| formula | case | functional | V/N [Å^3/atom] | experimental value |
|---|---|---|---|---|
| chalcopyrite ZnGeAs₂ | -1% biaxial strain in the (110) plane | PET-MAD-S 1.6 (machine-learned potential) | 22.3 | unstrained ZnGeAs2 (I-42d): volume 22.40 Å³/atom (diffraction) |